DFT results

- HfZr3Pb2As2 (P3m1), on the lattice of HfZr3Sb2As2: r²SCAN-L average DOS within approximately ±0.2 eV of the Fermi level 0.824 states/eV per atom
- Fe4IrPdSi2 (P-4m2): DFT-HSE06 average DOS within approximately ±0.2 eV of the Fermi level 0.202 states/eV per atom, spin polarisation of the electronic states near the Fermi level 47.06 %, largest atomic spin magnetic moment 3.232 Bohr magnetons
- TiNi3SiGe (P-6m2): SCAN average DOS within approximately ±0.2 eV of the Fermi level 0.657 states/eV per atom
- UNi4Zn (F-43m), (001)-plane biaxial strain: +2.4%, cell clamped out of plane: DFT-HSE06 average DOS within approximately ±0.2 eV of the Fermi level 0.651 states/eV per atom
- Mn2Fe2Pt3 (Imm2): DFT-PBEsol (remark: doubtful) average DOS within approximately ±0.2 eV of the Fermi level 1.006 states/eV per atom, spin polarisation of the electronic states near the Fermi level 9.56 %, largest atomic spin magnetic moment 2.466 Bohr magnetons
- Y4Ag2ZnGa (R-3m): DFT-PBEsol average DOS within approximately ±0.2 eV of the Fermi level 0.925 states/eV per atom, modulus of rigidity (Hill average) 29.49 GPa, Hill-averaged Young's modulus 77.98 GPa, elastic tensor component C11 119.0 GPa, elastic tensor component C12 53.83 GPa, elastic tensor component C13 47.12 GPa
- BaMg2LaFe (P4/mmm), -1% biaxial strain in the (001) plane: LAK average DOS within approximately ±0.2 eV of the Fermi level 0.789 states/eV per atom
- IrAgCu2Co4 (P3m1): DFT-PBEsol average DOS within approximately ±0.2 eV of the Fermi level 0.744 states/eV per atom, spin polarisation of the electronic states near the Fermi level -56.48 %, largest atomic spin magnetic moment 1.861 Bohr magnetons
- Y2PdMn3Al4 (P-4m2): DFT-r2SCAN average DOS within approximately ±0.2 eV of the Fermi level 0.540 states/eV per atom, spin polarisation of the electronic states near the Fermi level -9.66 %, largest atomic spin magnetic moment 3.940 Bohr magnetons
- Ir2AgRu4 (Imm2), pressure: 4 GPa: DFT-r2SCAN average DOS within approximately ±0.2 eV of the Fermi level 0.942 states/eV per atom
- TiPd2 (I4/mmm), -1.5% [100] uniaxial strain: DFT-r2SCAN average DOS within approximately ±0.2 eV of the Fermi level 0.599 states/eV per atom, Fermi velocity averaged over the Fermi surface 3.547 10⁵ m/s, strain energy per atom -1.917 meV per atom, longitudinal stress in uniaxial tension (+) or compression (−) 1.492 GPa
- FeCo7 (Fm-3m): MS-B86bl average DOS within approximately ±0.2 eV of the Fermi level 0.536 states/eV per atom, spin polarisation of the electronic states near the Fermi level -54.20 %, largest atomic spin magnetic moment 2.814 Bohr magnetons
- CuInSn2O6 (R3), +2% [11-20] uniaxial strain: vdW-DF-cx (remark: doubtful: the average over energy may be far from the value at the Fermi level itself, and can even change the other way) average DOS within approximately ±0.2 eV of the Fermi level 0.702 states/eV per atom
- Ni3Sb2 (Ibam), in the Pd3Sb2 lattice: HSEsol average DOS within approximately ±0.2 eV of the Fermi level 0.396 states/eV per atom
- TaTi3C2Si2 (Pmm2): DFT (LDA) (remark: doubtful: the average over energy may be far from the value at the Fermi level itself, and can even change the other way) average DOS within approximately ±0.2 eV of the Fermi level 0.555 states/eV per atom
- CmSi2 (I4_1/amd): DFT-r2SCAN average DOS within approximately ±0.2 eV of the Fermi level 0.506 states/eV per atom, spin polarisation of the electronic states near the Fermi level -17.79 %, largest atomic spin magnetic moment 6.699 Bohr magnetons
- Ti2InN (R3m): revTPSS average DOS within approximately ±0.2 eV of the Fermi level 0.568 states/eV per atom, Fermi velocity averaged over the Fermi surface 2.704 10⁵ m/s
- Mo3Mg (Pm-3n): HISS average DOS within approximately ±0.2 eV of the Fermi level 0.640 states/eV per atom, elastic tensor component C11 414.0 GPa, elastic tensor component C12 125.0 GPa
- Pt7Pd (Fm-3m): LAK average DOS within approximately ±0.2 eV of the Fermi level 1.825 states/eV per atom
- Ce2Cu2AlGa5 (Amm2): DFT-PBEsol average DOS within approximately ±0.2 eV of the Fermi level 1.754 states/eV per atom, largest atomic spin magnetic moment 0.399 Bohr magnetons
- Rh2Au (P-3m1): r²SCAN-L average DOS within approximately ±0.2 eV of the Fermi level 1.425 states/eV per atom, Fermi velocity averaged over the Fermi surface 3.330 10⁵ m/s
- ZrCu2Sb (P6_3/mmc): AM05 average DOS within approximately ±0.2 eV of the Fermi level 0.557 states/eV per atom
- γ′-Ni3Al (Pm-3m): AM05 (remark: doubtful: the smearing may have much effect on the result) average DOS within approximately ±0.2 eV of the Fermi level 1.187 states/eV per atom, spin polarisation of the electronic states near the Fermi level -8.93 %, largest atomic spin magnetic moment 0.077 Bohr magnetons; vs expt.: ordered moment = 0.075 μB (cubic Cu3Au type (L1_2), for Ni, magnetisation)
- WAlO4 (Cmmm), +0.75% [010] uniaxial strain: DFT-PBEsol average DOS within approximately ±0.2 eV of the Fermi level 0.221 states/eV per atom, strain energy per atom 0.631 meV per atom, longitudinal stress in uniaxial tension (+) or compression (−) 2.732 GPa